| Crystal | Space group | System | Theory | Remark | Result | lab value |
|---|---|---|---|---|---|---|
| Co2Ag2CuNi | C2/m | - | PET-OMat-S (machine-learned potential) | without LO-TO splitting | highest zone-center phonon frequency 254 cm-1 | - |
| Li2TlAsS4 | I-42m | - | PET-OMat-S (machine-learned potential) | without LO-TO splitting | highest zone-center phonon frequency 383 cm-1 | - |
| Fe3Au8 | C2/m | spins ferromagnetic | HSE06 | - | net magnetic moment 0.99 μB/atom | - |
| AgCu2Al3 | P-3m1, trigonal | - | MACE-MPA-0 (machine-learned potential) | - | volume 14.6 Å³/atom | - |
| Cd6S2Se3Te | Pm, monoclinic | -1.6% axial strain in the [001] direction | HSE06@PBE | - | theoretical smallest direct gap 1.132 eV | - |
| Ag12Sn2BiAs | I4/mmm, tetragonal | - | r2SCAN | - | density of states within about 0.4 eV of the Fermi level 0.282 states/eV per atom | - |
| NaZnSb | P4/nmm | +1.5% biaxial strain in the (001) plane | LDA | - | volume 22.9 Å³/atom | unstrained NaZnSb (P4/nmm): volume 24.61 Å³/atom (diffraction) |
| Pb4GaVO8 | Cmmm, orthorhombic | under 2 GPa pressure | GAM | - | hole mass (harmonic mean over directions) 0.455 m_e | - |
| AuZn2Ag | P4/mmm, tetragonal | - | PET-MAD-S 1.6 (machine-learned potential) | - | bulk modulus 97 GPa | - |
| Co3Cu3Sn2 | Amm2, orthorhombic | - | PBEsol | - | volume 12.9 Å³/atom | - |
| Bi2Te3 | C2, monoclinic | - | PET-MAD-S 1.6+D3(BJ) (machine-learned potential) | - | volume 35.6 Å³/atom | Bi2Te3 (R-3m): volume 33.87 Å³/atom (diffraction) |
| RuN3O3I | P6_3mc, hexagonal | - | DD-RSH-CAM+SOC | - | theoretical band gap 3.29 eV | - |
| K8NaLi3As4 | Imm2, orthorhombic | - | GW (G0W0 from r²SCAN) | - | theoretical smallest direct gap 1.094 eV | - |
| Zn3CuO | Pm-3m, cubic | - | BEEF-vdW | without LO-TO splitting | highest zone-center phonon frequency 338 cm-1 | - |
| CdHgZn2Te4 | Pm | - | GW (G0W0 from PBEsol) | - | theoretical band gap 1.19 eV | - |
| K2ZnCoH6 | P-3m1, trigonal | - | N12-SX | - | net magnetic moment 0.10 μB/atom | - |
| Ta4CrW3N4 | I4mm, tetragonal | - | HISS | - | theoretical band gap 0.00 eV | - |
| BeCd6Te7 | R3, rhombohedral | - | HSE06 | - | formation energy -0.56 eV/atom | - |
| RuInF6 | R-3m, rhombohedral | - | PBEsol+SOC | not the ground state | net magnetic moment 0.37 μB/atom | - |
| GeSi4 | I4_1/amd, tetragonal | - | r2SCAN | - | lattice constant a 3.878 Å; lattice constant c 27.41 Å; density 2.981 g/cm³; mean distance to the nearest neighbour 2.367 Å | - |
| W2Mo2Se3Te5 | P3m1 | -3% biaxial strain in the (0001) plane | r²SCAN+rVV10 | - | volume 22.7 Å³/atom | - |
| TiAgGa | P63/mmc | - | HSE06 | - | theoretical band gap 0.00 eV | - |
| ZrTaW | Imma, orthorhombic | - | PET-OMAD-S (machine-learned potential) | - | formation energy -0.05 eV/atom | - |
| Hf2Ti7C6 | P1 | - | r2SCAN | - | theoretical band gap 0.00 eV | - |
| Cr2NiB2 | Immm | - | r2SCAN | - | formation energy -0.29 eV/atom | - |
| Ti2TaCu6 | P6/mmm, hexagonal | under 6 GPa pressure | PBEsol | - | volume 12.6 Å³/atom | - |
| FeGaAl | I4mm | - | PET-OMat-S (machine-learned potential) | - | formation energy -0.21 eV/atom | - |
| BiNiO3 | R3c, rhombohedral | - | PET-OMat-S (machine-learned potential) | doubtful: it relaxed to a cell whose proportions differ from the given one's by over 8% | volume 12.9 Å³/atom | - |
| Rb3RhH6 | Fm-3m, cubic | under 3 GPa pressure | HSE06 | - | onset of strong absorption (10 per μm) 5.689 eV; reflectance at 589 nm 9.171 %; refractive index at 589 nm 1.869; extinction coefficient at 589 nm 0.000; refractive index at 193 nm 2.284; extinction coefficient at 193 nm 1.577 | - |
| InSb-I | - | - | r2SCAN | - | shear modulus (Hill average) 22.45 GPa; Young's modulus (Hill average) 57.44 GPa; elastic constant C11 63.41 GPa; elastic constant C12 33.35 GPa; elastic constant C44 29.39 GPa; Poisson's ratio (Hill average) 0.279 | shear modulus 22.1 GPa (isotropic average of measured elastic constants), Young's modulus 61.9 GPa (zincblende, isotropic polycrystal average), C11 67 GPa (zincblende, single crystal, 298 K, adiabatic), C12 37.35 GPa (zincblende, 298 K), C44 30.2 GPa (cubic ZnS structure), Poisson's ratio 0.27 (sphalerite) |
| Mn6Fe3Co2Ni | Cm, monoclinic | Cm atomic arrangement with 33% mixed pairs | HSE06 | - | density of states within about 0.4 eV of the Fermi level 0.810 states/eV per atom | - |
| FeAl5 | P-62m, hexagonal | opposite spins on successive (10-10) layers | LDA | - | net magnetic moment 0.00 μB/atom | - |